Simulation summary

Crystal & Symmetry & Theory & Remark & Enthalpy of formation [eV/atom] & lab value \\
\hline
orthorhombic Rh$_{2}$MoWO$_{10}$ & Pmm2 & DFT-HSE06 & doubtful: it includes the strain energy of another functional's geometry & -1.27 & - \\
C$_{4}$Cu$_{4}$N$_{4}$S$_{2}$SeTe & Cm, No. 8 & DFT-r2SCAN & - & 0.20 & - \\
trigonal Ta$_{2}$WMo$_{5}$N$_{8}$ & P3m1 & PET-MAD-S 1.6 (machine-learned potential) & - & -0.60 & - \\
ZrSc2Ir6Co3 & C2/m & DFT-r2SCAN & - & -0.50 & - \\
BaAu2Sn & P63/mmc & optB88-vdW & - & -0.56 & - \\
Ca5Ga & P4/mmm & DFT-PBEsol & - & -0.15 & - \\
Fe6Co2N & I4/mmm & DFT-r2SCAN & - & -0.09 & - \\
tetragonal Sc$_{5}$IrNi$_{4}$ & P4/mmm & DFT-PBEsol & - & -0.60 & - \\
trigonal CsRbPtC$_{2}$ & P3m1 & DFT (LDA) & doubtful: it includes the strain energy of another functional's geometry & -0.01 & - \\
monoclinic BaSr$_{2}$Te$_{2}$S & C2/c & MACE-MPA-0 (machine-learned potential) & - & -1.85 & - \\
triclinic MgCdHg$_{2}$Se$_{4}$ & P-1 & DFT-r2SCAN & doubtful: it includes the strain energy of another functional's geometry & -0.63 & - \\
trigonal bismuth trisulfide (Bi$_{2}$S$_{3}$) & P31c & BLYP+D3(BJ) & doubtful: it includes the strain energy of another functional's geometry & -0.53 & Bi2S3 (Pnma): formation enthalpy = -143.1 kJ/mol (298 K, tabulated standard enthalpy of formation) \\
rhombohedral Co$_{2}$ZnSn$_{4}$ & R-3m & DFT-PBEsol & - & -0.11 & - \\
Na5LiBi2O8 & Cmmm & DFT-PBEsol & doubtful: it relaxed to a cell whose proportions differ from the given one's by over 8% & -1.41 & - \\
monoclinic SnSO$_{5}$ & C2/c & WC & - & -1.27 & - \\
orthorhombic Sc$_{4}$SnSe$_{2}$S & Imma & DFT-HSE06 & - & -1.51 & - \\